- CdHg2STe2 (P3m1): r²SCAN (remark: without LO-TO splitting) highest optical phonon frequency at Γ 236 cm⁻¹
- Cd3Be3Se4Te2 (P3m1): PET-MAD-S 1.6 (machine-learned potential) (remark: without LO-TO splitting) highest optical phonon frequency at Γ 547 cm⁻¹
- Pd3In (Pm-3m), +1% uniaxial strain along [001]: LDA (remark: without LO-TO splitting) highest optical phonon frequency at Γ 213 cm⁻¹
- Ga4BAs5 (R3m): r²SCAN (remark: without LO-TO splitting) highest optical phonon frequency at Γ 637 cm⁻¹
- Ti2ZnN MAX phase, biaxially strained by +2% in the (0001) plane: HISS (remark: without LO-TO splitting) highest optical phonon frequency at Γ 596 cm⁻¹
- Ti2Ir2BiSb (P-4m2), on the lattice of Hf2Ir2BiSb: LDA (remark: without LO-TO splitting) highest optical phonon frequency at Γ 240 cm⁻¹
- Zn2Sc3InO8 (R-3m): r2SCAN+D3(BJ)-ATM (remark: without LO-TO splitting) highest optical phonon frequency at Γ 630 cm⁻¹
- La2TaNb3Ir4 (C222): PET-OMat-S (machine-learned potential) (remark: without LO-TO splitting) highest optical phonon frequency at Γ 258 cm⁻¹
- CsK2BiO4 (I-42m), pressure: 5 GPa: r²SCAN (remark: without LO-TO splitting) highest optical phonon frequency at Γ 655 cm⁻¹
- NaAlS2 (I-42d), in the AgAlS2 lattice: PBEsol (remark: without LO-TO splitting) highest optical phonon frequency at Γ 477 cm⁻¹
- Na2WO2F4 (C2/m): HSE06 (remark: without LO-TO splitting) highest optical phonon frequency at Γ 932 cm⁻¹
- GaAl2NP2 (P3m1): r²SCAN (remark: without LO-TO splitting) highest optical phonon frequency at Γ 598 cm⁻¹
- CuBC4N4 (P-43m), biaxially strained by +1.2% in the (111) plane: r2SCAN+D3(BJ) (remark: without LO-TO splitting) highest optical phonon frequency at Γ 2318 cm⁻¹
- Pt2LiB (P-3m1): PBEsol (remark: without LO-TO splitting) highest optical phonon frequency at Γ 473 cm⁻¹
- CsRbH2S2 (Pm), +1.5% biaxial strain in the (100) plane: HSE06 (remark: doubtful: the differences between the cells may be largely numerical noise or rounding; without LO-TO splitting) highest optical phonon frequency at Γ 2686 cm⁻¹
- Cd4SnSSe4 (R3m): PBEsol (remark: without LO-TO splitting) highest optical phonon frequency at Γ 215 cm⁻¹
- NaCuF2 (R-3m): PBEsol (remark: without LO-TO splitting) highest optical phonon frequency at Γ 584 cm⁻¹
- GaS (Fmm2): HSE06+D3 (remark: without LO-TO splitting) highest optical phonon frequency at Γ 370 cm⁻¹; vs expt.: GaS (hexagonal layered, P63/mmc): highest zone-centre phonon = 360 cm⁻¹ (300 K, Raman spectroscopy)
- Ba2Al7Ge (P-4m2): PBEsol (remark: without LO-TO splitting) highest optical phonon frequency at Γ 346 cm⁻¹
- TaNb3V4Al4 (Pmm2): r²SCAN (remark: without LO-TO splitting) highest optical phonon frequency at Γ 519 cm⁻¹
- TiNbSi4C6 (Pmm2): PBEsol (remark: without LO-TO splitting) highest optical phonon frequency at Γ 850 cm⁻¹
- L12 MnNi3, [001] axis strained by +2%, remaining dimensions unchanged: HISS (remark: doubtful: the run may have ended in a false, metastable or unconverged electronic or spin state; without LO-TO splitting) highest optical phonon frequency at Γ 293 cm⁻¹
- Cs2Li4Br5Cl (I-42m), +3.6% [100]/[001] shear strain: r²SCAN (remark: without LO-TO splitting) highest optical phonon frequency at Γ 375 cm⁻¹
- orthorhombic Sb2Se3 (Pnma), -3% equibiaxial strain in (100), other strain components zero: HSE06+D3 (remark: without LO-TO splitting) highest optical phonon frequency at Γ 241 cm⁻¹; vs expt.: Sb2Se3 (Pnma): highest zone-centre phonon = 213 cm⁻¹ (at 300 K, by Raman spectroscopy, on a single crystal)
- SiCl3 (R-3), at 4 GPa: HSE06+D3 (remark: without LO-TO splitting) highest optical phonon frequency at Γ 650 cm⁻¹
- HfTiTe4 (P2/m), pressure: 6 GPa: optB88-vdW (remark: without LO-TO splitting) highest optical phonon frequency at Γ 260 cm⁻¹
- LuTaP2 (P6_3/mmc): r²SCAN (remark: without LO-TO splitting) highest optical phonon frequency at Γ 386 cm⁻¹
- Ti4BN3 (Pm-3m): PET-OMAD-S (machine-learned potential) (remark: without LO-TO splitting) highest optical phonon frequency at Γ 688 cm⁻¹
- TaVMo2 (C2/m): HSE06 (remark: without LO-TO splitting) highest optical phonon frequency at Γ 279 cm⁻¹
- YZn3As3 (P63/mmc): PBEsol (remark: without LO-TO splitting) highest optical phonon frequency at Γ 271 cm⁻¹
- Ga2AsSb (Pmm2): PBEsol (remark: without LO-TO splitting) highest optical phonon frequency at Γ 254 cm⁻¹
- MgSc3Mn2 (P4/mmm): PBEsol (remark: without LO-TO splitting) highest optical phonon frequency at Γ 257 cm⁻¹